Br3ClCs2Hg (space group Immm); r²SCAN; volume: 38.9 A^3/atom
WMo5Al2 (space group P-4m2); r²SCAN; ab-plane electron-phonon resistivity at 300 K: 22.00 uOhm cm; phonon-induced electrical resistivity in the c direction at 300 K: 24.92 uOhm cm; dimensionless electron–phonon coupling λel-ph: 0.359; electronic mean free path at T = 300 K: 6.514 nm
zinc blende ZnSe, -1.5% [001] uniaxial strain; r2SCAN+D3(BJ)-ATM; static relative permittivity: 9.3; vs experiment: unstrained ZnSe (zincblende, F-43m): static permittivity = 9.2
B2Cl3I3 (space group P-6), at 0.5 GPa; rVV10 (remark: without LO-TO splitting); highest-frequency Γ mode without LO–TO splitting: 881 1/cm
AgLiNb2Pd2 (space group Amm2); WC; volume: 15.8 A^3/atom
fluorite-type cobalt disilicide (space group Fm-3m), (001) in-plane biaxial strain of +2%, no out-of-plane cell relaxation; r²SCAN; resistivity–mean free path product in the basal plane: 9.421 10⁻¹⁶ Ω m²; out-of-plane (c-axis) ρλ product: 9.900 10⁻¹⁶ Ω m²; elastic strain energy: 12.63 meV atom⁻¹; average in-plane stress (tensile positive): 7.718 GPa
Al3Ga2Sb5 (space group R3m), at 4 GPa; DSH; computed Eg (direct): 1.590 eV
AlCaGaS2Se2 (space group P2_1); HSE; computed Eg (direct): 2.383 eV
AsK2Mg2P (space group P2_1/m), 2/2 superlattice; GW (G0W0@HSE06); computed band-gap energy: 2.59 eV
Si7Sn (space group I-42m), (001) in-plane biaxial strain of -3%, no out-of-plane cell relaxation; rev-vdW-DF2; computed Eg (direct): 0.602 eV
LiAgGeO3 (space group P212121); r²SCAN; electron effective mass m*: 0.45 mₑ
InSc2Zr (space group P4/mmm); mBEEF; volume: 23.1 A^3/atom
AgBr2Na (space group R-3m); r²SCAN (remark: without LO-TO splitting); highest-frequency Γ mode without LO–TO splitting: 161 1/cm
Cs4Li2Na2Se3Te (space group Fmm2), at 3 GPa; r²SCAN (remark: without LO-TO splitting); highest-frequency Γ mode without LO–TO splitting: 322 1/cm
In2Ga4AlAsSb6 (space group Cm); r²SCAN; density ρ: 5.367 g cm⁻³; mean nearest-neighbour (NN) spacing: 2.631 Å; unit-cell parameter a: 31.30 Å; unit cell dimension b: 4.377 Å; cell length c: 6.179 Å; conventional-cell β: 101.4 degrees
Co2FeAl (space group Fm-3m); PBEsol+DMFT; largest paramagnetic-state d-shell local moment at long times: 2.564 Bohr magnetons; largest unscreened (instantaneous) d-shell local moment: 2.776 Bohr magnetons
Li3TaO4 (space group I-42m); GAM; volume: 12.0 A^3/atom; vs experiment: Li3TaO4 (C2/c): volume = 9.43 Å³/atom (293 K, diffraction)
M'-yttrium tantalate (space group P2/c), under biaxial strain of -1% in the (010) plane; HSE; computed band-gap energy: 5.71 eV; vs experiment: YTaO4 (P2/c): optical gap = 5.1 eV (at an unstated temperature, from absorption and luminescence, on a powder)
zinc(II) oxide (space group R3m), +1.5% [0001] uniaxial strain; PET-OMat-S (machine-learned potential); elastic strain energy: 1.262 meV atom⁻¹; σ_uniaxial (tensile > 0): 2.268 GPa
Lu2S7Zr2 (space group Fd-3m); SevenNet-l3i5 (machine-learned potential); formation energy per atom: -1.57 eV per atom
AlCuRh2 (space group P4/mmm); GGA-PBEsol; computed band-gap energy: 0.00 eV
Ta4WRu3 (space group P4/mmm); LDA; density of electronic states g(E) within roughly 0.2 eV on either side of the Fermi level: 0.931 states/eV per atom
CdMgSSe2Zn (space group Cc), -0.75% [010] uniaxial strain; GGA-PBEsol (remark: without LO-TO splitting); highest-frequency Γ mode without LO–TO splitting: 340 1/cm
GaIr2Ti (space group Fm-3m); LDA; density of electronic states g(E) within roughly 0.2 eV on either side of the Fermi level: 1.328 states/eV per atom; average Fermi velocity: 1.828 10⁵ m/s
Al6ScZr2 (space group P6/mmm); GGA-PBEsol; K0: 106 GPa
As2BIn4PSb2 (space group Cm); GGA-PBEsol; volume: 26.4 A^3/atom
Be2LiNaSb2 (space group C2/m); B3LYP; computed band-gap energy: 1.92 eV
Cu2In6LaY (space group Amm2); BEEF-vdW; volume: 24.4 A^3/atom
Na4S3Se (space group P3m1); SOGGA11-X; volume: 23.4 A^3/atom
CrH5K2 (space group P4/mmm); r²SCAN (remark: not the ground state); formation energy per atom: -0.25 eV per atom
LiFeTi2O6 (space group R3); MACE-MPA-0 (machine-learned potential) (remark: not the ground state); isotropic shear modulus μ (Hill approximation): 61.50 GPa; Young's modulus (Voigt–Reuss–Hill average): 160.2 GPa; C11: 247.0 GPa; C12: 106.2 GPa; C13: 69.06 GPa; C33: 236.0 GPa
Sn2TaNbO7 (space group Cm), +2% uniaxial strain along [001]; r²SCAN; elastic strain energy: 1.309 meV atom⁻¹; σ_uniaxial (tensile > 0): 1.461 GPa